{"formula": "ScGaBr6", "sg": "Fm-3m", "xc": "HSE06", "calculated E_gap [eV]": 1.56}
{"formula": "Li2SrSe2", "sg": "P-3m1", "xc": "MACE-MPA-0+D3(BJ) (machine-learned potential)", "V/N [Å³ per atom]": 22.5}
{"formula": "SrCoS2", "sg": "P4/nmm", "xc": "PET-OMat-S (machine-learned potential)", "V/N [Å³ per atom]": 19.9}
{"formula": "Cd2Sn3O8", "sg": "C2/m", "xc": "PBEsol", "remark": "doubtful", "direction-averaged hole mass m_h (harmonic mean) [m_0]": 2.621}
{"formula": "In2HfBr2I4", "sg": "C2/m", "case": "+1.5% biaxial strain in the (100) plane", "xc": "BEEF-vdW", "calculated lowest direct bandgap [eV]": 2.201}
{"formula": "Ga5N2P2As", "sg": "Imm2", "case": "-2% uniaxial strain along [010]", "xc": "PBEsol", "remark": "doubtful: the gap is so narrow that the bands may be inverted", "CBM effective mass [m_0]": 0.06}
{"formula": "Cd5ZnSSe5", "sg": "P3m1", "case": "-3% biaxial strain in the (0001) plane", "xc": "GW (G₀W₀@r2SCAN)", "calculated E_gap [eV]": 1.46}
{"formula": "Pb2CoTeO6", "sg": "R-3", "xc": "PBEsol+SOC", "total magnetic moment per atom [μ_B/atom]": 0.30}
{"formula": "CoNiCu5", "sg": "Cm", "xc": "HSE06", "calculated E_gap [eV]": 0.00}
{"formula": "KLuO2", "sg": "R-3m", "xc": "HSE06+BSE", "remark": "doubtful", "binding energy E_b of the lowest-energy direct exciton [eV]": 0.595, "lowest dipole-allowed exciton energy [eV]": 5.133, "index of refraction at 589 nm (excitons included)": 1.916}
{"formula": "GeSb2Te4", "case": "2D sheet, -1% uniaxial strain along a shortest lattice vector", "xc": "MACE-MPA-0 (machine-learned potential)", "strain energy per atom [meV per atom]": 0.408, "uniaxial stress (tension positive) [N/m]": -0.579}
{"formula": "Mg6Ir2Ag", "sg": "P-3m1", "xc": "MS2", "remark": "doubtful: it includes the strain energy of another functional's geometry", "ΔH_f [eV per atom]": -0.20}
{"formula": "La2PdAuO6", "sg": "R-3", "xc": "r2SCAN", "V/N [Å³ per atom]": 13.4}
{"formula": "Li3PO4", "sg": "P-43m", "lab value": "Li3PO4 (Pnma): optical gap 8.16 eV (single crystal, 293 K, optical absorption edge at K = 100 cm-1)", "xc": "PBEsol+D3(BJ)", "calculated E_gap [eV]": 5.44}
{"formula": "TlGaSSe", "sg": "P3m1", "case": "+1.5% uniaxial strain along [1-100]", "xc": "r2SCAN+D3(BJ)", "V/N [Å³ per atom]": 25.8}
{"formula": "thiourea (CH4N2S)", "sg": "Pnma", "case": "at 8 GPa", "xc": "HSE06+BSE", "index of refraction at 589 nm (excitons included)": 2.250}
{"formula": "Zr3GeP", "sg": "Cmcm", "xc": "SOGGA11", "ΔH_f [eV per atom]": -1.18}
{"formula": "Y2Ir2Co", "sg": "Immm", "case": "at 10 GPa", "xc": "PBEsol", "total magnetic moment per atom [μ_B/atom]": 0.19}
{"formula": "LiSr2AgO4", "sg": "P4/mmm", "xc": "HSE06", "calculated lowest direct bandgap [eV]": 2.406, "direction-averaged hole mass m_h (harmonic mean) [m_0]": 0.987}
{"formula": "K3AlF6", "sg": "Fm-3m", "xc": "PBEsol", "calculated lowest direct bandgap [eV]": 6.448}
{"formula": "Ag2CuIn2", "sg": "I4mm", "xc": "HSE06", "calculated E_gap [eV]": 0.00}
{"formula": "V8Ag", "sg": "I4/mmm", "xc": "SCAN+rVV10", "mean density of states in a window of roughly ±0.2 eV centred on E_F [states/eV per atom]": 1.034}
{"formula": "Pt3Te2", "sg": "R32", "xc": "LDA", "V/N [Å³ per atom]": 20.6}
{"formula": "K2PdSe2", "sg": "Cmc2_1", "xc": "MACE-MPA-0 (machine-learned potential)", "ΔH_f [eV per atom]": -0.90}
{"formula": "LiFeBr2I2", "sg": "C2", "xc": "HSE06", "max. atomic spin moment m_s [Bohr magnetons]": 3.961}
{"formula": "MoPt3", "sg": "Pm-3m", "case": "-1.5% biaxial strain in the (001) plane", "xc": "SevenNet-0 (machine-learned potential)", "strain energy per atom [meV per atom]": 3.633, "mean in-plane stress (negative in compression) [GPa]": -2.544}
{"formula": "TiIrGe", "sg": "Pnma", "xc": "r2SCAN", "ΔH_f [eV per atom]": -0.78}
{"formula": "AlS", "sg": "P6_3/mmc", "xc": "AK13", "CBM effective mass [m_0]": 0.70}
{"formula": "TaVIr2", "sg": "I4mm", "xc": "LDA", "mean density of states in a window of roughly ±0.4 eV centred on E_F [states/eV per atom]": 0.951}
{"formula": "Ta4C3P", "sg": "R-3m", "case": "on the lattice of Zr4C3P", "xc": "WC", "mean density of states in a window of roughly ±0.2 eV centred on E_F [states/eV per atom]": 0.446}
{"formula": "Sn5SSe5Te4", "sg": "P3m1", "case": "-2% biaxial strain in the (0001) plane", "xc": "HSE06+D3(BJ)", "mean density of states in a window of roughly ±0.4 eV centred on E_F [states/eV per atom]": 0.183}
{"formula": "Nb3Co3Al2", "sg": "R32", "xc": "r2SCAN", "V/N [Å³ per atom]": 14.1}